* Ag₂HgI₄ (silver mercuric iodide) (space group I4̄2m, no. 121), (101)-oriented surface, 22.6 Å thin film: HSE theoretical band gap 2.50 eV [observed: Ag2HgI4 (I-4): band gap = 2.45 eV (nanostructure, diffuse reflectance)]